Calculations on Mo2Nb (space group I4/mmm, No. 139) with GGA-PBEsol yield a ρ × λ (directional average) of 7.986 10⁻¹⁶ Ω m², a resistivity–mean free path product in the basal plane of 7.604 10⁻¹⁶ Ω m², an out-of-plane (c-axis) ρλ product of 8.880 10⁻¹⁶ Ω m², a Hill-averaged Poisson ratio of 0.315, a polycrystalline longitudinal elastic wave velocity vl of 6.266 km s⁻¹ and a polycrystalline transverse sound velocity of 3.257 km s⁻¹.

With r²SCAN, we obtain for hcp lutetium a phonon-induced electrical resistivity parallel to the basal plane at 300 K of 73.02 uOhm cm, a phonon-limited resistivity along the c axis at 300 K of 32.06 uOhm cm, an EPC constant λ of 0.656 and a mean free path of electrons at 300 K of 2.278 nm. In the lab, Lu (P63/mmc) shows a resistivity of 76.6 μΩ cm (in the basal plane, 295 K, handbook value), a resistivity of 34.7 μΩ cm (single crystal, along c, 298 K) and an electron–phonon coupling constant of 0.31.

With GGA-PBEsol, we obtain for γ-CuTi-type AgTi (+1.5% biaxial strain in the (001) plane) a strain perpendicular to the (001) plane of -1.767 %.

Calculations on face-centered tetragonal indium (at 1 GPa) with GGA-PBEsol yield a resistivity–mean free path product in the basal plane of 6.537 10⁻¹⁶ Ω m² and an out-of-plane (c-axis) ρλ product of 7.382 10⁻¹⁶ Ω m².

With r²SCAN, we obtain for ZrVC2 (space group P4/mmm) an electronic density of states near the Fermi level (within about 0.2 eV) of 0.469 states/eV per atom, a Fermi velocity averaged over the Fermi surface of 4.117 10⁵ m/s, a polycrystalline shear modulus in the Voigt-Reuss-Hill approximation of 180.6 GPa, an E_Hill of 437.2 GPa, a C11 of 487.0 GPa and a C12 of 141.1 GPa.

Calculations on hcp lithium (space group P6_3/mmc, No. 194) (-3% uniaxial strain along [0001]) with r²SCAN yield a room-temperature resistivity of 9.0 uOhm cm. As measured, unstrained Li (Im-3m) has a resistivity of 9.26 μΩ cm (given as conductivity).

Calculations on AgLi2Ge (space group F-43m, No. 216) with LDA yield a lowest zone-center optical phonon frequency (negative if imaginary) of 149.5 cm^-1.

With r²SCAN, we obtain for silicon-II a C13 of 70.92 GPa, a C33 of 171.4 GPa, a C44 of 67.15 GPa, a Hill-averaged Poisson ratio of 0.278, a polycrystalline longitudinal elastic wave velocity vl of 7.860 km s⁻¹ and a polycrystalline transverse sound velocity of 4.359 km s⁻¹. Experiment gives Si (Fd-3m) a Poisson's ratio of 0.28 (298 K), a longitudinal speed of sound of 9050 m/s (average value) and a transverse speed of sound of 5.5 km/s.